Formula & Symmetry & Case & Functional & Remark & Result & experiment \\
\hline
hexagonal Na3Sb & P63/mmc & - & HSE06@PBE & - & calculated band gap 1.0 eV & band gap = 1.1 eV (hexagonal, n-type photocathode) \\
InI & - & freestanding sheet & HSEsol & - & calculated band gap 2.5 eV & - \\
Ba2SbF & P4/mmm & - & RPBE & - & elastic stiffness coefficient c$_{13}$ 11.68 GPa; elastic stiffness coefficient c$_{33}$ 64.82 GPa; elastic stiffness coefficient c$_{44}$ 16.28 GPa; Poisson's ratio (Voigt–Reuss–Hill average) 0.243; speed of sound (longitudinal, polycrystalline) 3.587 km s⁻¹; S-wave velocity of the polycrystalline material 2.091 km s⁻¹ & - \\
W3Mo2C5 & Cm & +1.5% biaxial strain in the (100) plane, other dimensions held & PBEsol & - & mean nearest-neighbour (NN) spacing 2.193 Å; shortest Mo–neighbor distance in the first coordination shell 2.195 Å; maximum first-shell Mo–neighbour separation r$_{max}$ 2.227 Å & - \\
TlTe & I4/mcm & +1% biaxial strain in the (100) plane & PBEsol & - & calculated band gap 0.0 eV & - \\
BaVF$_7$ & P2$_1$/m & - & PBE+U & - & unit-cell edge length a 5.020 Å; b lattice parameter 7.475 Å; cell parameter along the c axis 6.955 Å; conventional unit-cell parameter β 94.80 deg & - \\
1T-SnSe2 & P-3m1 & -1% biaxial strain in the (0001) plane & GW (G0W0 from LDA) & - & calculated minimum direct band gap 1.521 eV & unstrained SnSe2 (P-3m1): smallest direct gap = 1.62 eV (optical measurement) \\
ordered Mg$_{0.75}$Zn$_{0.25}$Se & Cmmm & - & PBE & - & formation energy per atom -1.0 eV/atom & - \\
SnSSe & P-6m2 & - & revPBE & - & near-Fermi-level density of states (DOS, window half-width ≈ 0.2 eV) 0.412 states/eV per atom & - \\
Ga$_2$Al$_2$As$_3$Bi & Pm & +1% uniaxial strain along [100], other dimensions held & HSEsol & doubtful: the step to a band edge, which was taken from another method's bands, may not hold here & calculated band gap 0.0 eV & - \\
Nb$_2$CoAlS$_2$ & Pm & - & LDA & - & near-Fermi-level density of states (DOS, window half-width ≈ 0.2 eV) 0.390 states/eV per atom & - \\
Pb$_3$SeO$_6$ & Cmcm & at 1.5 GPa & r2SCAN+rVV10 & - & maximum first-shell Se–neighbour separation r$_{max}$ 1.652 Å; volumetric strain -3.998 % & - \\
Sn8STe7 & Pmmm & - & optB88-vdW & - & formation energy per atom -0.4 eV/atom & - \\
Ni & Fm-3m & -1.5% biaxial strain in the (001) plane & PBEsol & - & near-Fermi-level density of states (DOS, window half-width ≈ 0.2 eV) 1.679 states/eV per atom; mean magnitude of the group velocity on the Fermi surface 2.837 10⁵ m/s; spin polarization ratio near the Fermi energy -79.49 %; largest atomic spin magnetic moment 0.713 Bohr magnetons & unstrained Ni (Fm-3m): ordered moment = 0.6 μB (for Ni, reduced to saturation at 0 K) \\
Hf2ZrTiO8 & C222 & +1.5% biaxial strain in the (001) plane & PET-MAD-S 1.6+D3(BJ) (machine-learned potential) & - & lowest Γ-point phonon frequency excluding acoustic modes (imaginary reported as negative) 91.22 cm⁻¹ & - \\
epsilon-TaN & P-62m & +1.5% biaxial strain in the (10-10) plane, other dimensions held & r²SCAN & - & mean nearest-neighbour (NN) spacing 2.098 Å; shortest Ta–neighbor distance in the first coordination shell 2.049 Å; maximum first-shell Ta–neighbour separation r$_{max}$ 2.198 Å & - \\
Ga$_4$B$_3$P$_7$ & Cm & +1.5% uniaxial strain along [001] & PBE & - & maximum first-shell Ga–neighbour separation r$_{max}$ 2.425 Å; average strain perpendicular to the loading direction -0.226 % & - \\
Cd$_3$ZnSeTe$_3$ & R3m & - & r²SCAN & - & average volume per atom 32 A^3/atom & - \\
La$_2$LuAlO$_6$ & R-3 & - & PBE & doubtful & conduction-band effective mass 4.03 m_e & - \\
WS$_3$ & P6/mmm & - & PBE & - & average volume per atom 28 A^3/atom & - \\
Ga$_3$P$_2$As & P3m1 & -1.6% biaxial strain in the (0001) plane & GFN1-xTB (tight binding) & - & average volume per atom 22 A^3/atom & - \\
Cs$_2$K$_4$Mn$_2$O$_7$ & Pc & - & r²SCAN & - & total magnetic moment per atom 0.0 μB per atom & - \\
YCuOS & Pmm2 & +0.8% biaxial strain in the (001) plane & PBEsol & doubtful & lattice strain perpendicular to the (001) planes -0.720 % & - \\
TaVO5 & Pm & at 3 GPa & LDA & - & average volume per atom 12 A^3/atom & TaVO5 (Pnma) at ambient pressure: volume = 16.19 Å³/atom (diffraction) \\